- CoPt (space group Pmma): PBEsol Drude plasma energy ħω_p in the majority-spin channel 5.0 eV, majority-spin density of states at the Fermi level 0.23 per eV per atom, majority-spin electron–phonon coupling constant λ 0.18, spin-resolved λ_tr for the majority channel 0.15, ħω_p (minority spin) 3.8 eV, minority-spin electronic density of states N_↓(E_F) 0.86 per eV per atom
- ilmenite-type manganese metagermanate (space group R-3), temp. 600 K: r2SCAN+U median mean free path of heat carriers 22 nm, median v_g of heat-carrying phonons 3.8 km/s, median phonon scattering time for heat-carrying modes 5.0 ps
- high-temperature barium metagermanate: HSE06 ε_∞ 2.96, optical refractive index 1.72, birefringence δ 0.010, below-gap reflectance 0.070, electronic dipole polarizability 8.05 Å³ per formula unit; vs expt.: BaGeO3 (hexagonal): refractive index = 1.726 (at 589 nm, greatest principal value)
- AuHfF6 (space group I4/mmm): r2SCAN (remark: has imaginary modes) minimum phonon frequency (negative if imaginary) -155 cm-1, highest phonon frequency ω_max 657 cm-1
- ordered InSe0.5S0.5 (space group P3m1), electrons as charge carriers: HSE06 + SOC S at carrier concentration 1e+18 cm⁻³ and T = 300 K -294 uV/K, S at carrier concentration 1e+19 cm⁻³ and T = 300 K -121 uV/K, S at carrier concentration 1e+20 cm⁻³ and T = 300 K -63 uV/K
- copper indium disulfide (space group Pna2_1): r2SCAN (remark: without LO-TO splitting) highest-frequency Γ mode without LO–TO splitting 331 cm-1; vs expt.: CuInS2 (I-42d): highest zone-centre phonon = 328 cm⁻¹ (infrared spectroscopy)
- Ba2LaTaO6 (space group C2/m), electrons as charge carriers: HSE06 + SOC maximum PF/τ at 300 K with a Seebeck coefficient of at least 100 μV/K in magnitude 13 ×10¹⁰ W/(m K² s)
- CaYAl3O7 (space group P21): r2SCAN refractive index for light polarized at θ = 83° from z and φ = 180° from x 1.745, n (E ∥ b) 1.756, refractive index for light polarized at θ = 7° from z and φ = 0° from x 1.757
- ordered Sb2Se0.75S2.25 (space group P-1): r2SCAN and r2SCAN+rVV10 static dielectric constant ε_0 66.8
- KSmHP3O10 (space group P-1), at 600 K: r2SCAN frequency at which the normalised accumulated lattice thermal conductivity reaches 50% 41 cm-1, frequency at which the normalised accumulated lattice thermal conductivity reaches 90% 345 cm-1
- cesium titanium(IV) chloride (space group Fm-3m), p-type transport: HSE06 + SOC S at carrier concentration 1e+18 cm⁻³ and T = 900 K 847 uV/K, S at carrier concentration 1e+19 cm⁻³ and T = 900 K 648 uV/K, S at carrier concentration 1e+20 cm⁻³ and T = 900 K 450 uV/K, S at carrier concentration 1e+21 cm⁻³ and T = 900 K 253 uV/K
- β-PtO2 (space group Pnnm): r2SCAN vibrational Helmholtz free energy at 50 K 79 meV atom⁻¹, vibrational Helmholtz free energy at 100 K 78 meV atom⁻¹, vibrational Helmholtz free energy at 200 K 71 meV atom⁻¹, vibrational Helmholtz free energy at 298 K 58 meV atom⁻¹, vibrational Helmholtz free energy at 600 K -16 meV atom⁻¹, vibrational Helmholtz free energy at 1000 K -168 meV atom⁻¹